In experiments on Ag2SO4 (Fddd), the volume is 13.40 Å³/atom (diffraction). At the AM05 level, thenardite-type Ag2SO4 shows a volume per atom of 14.9 A^3/atom.